GeS2 (Ibam)
functional: r2SCAN+D3(BJ)
average electron effective mass: 0.64 m_e

MnP-type CrAs
functional: PET-OMat-S (machine-learned potential)
average volume per atom: 15.2 A^3/atom
lab value: volume = 15.57 Å³/atom (diffraction)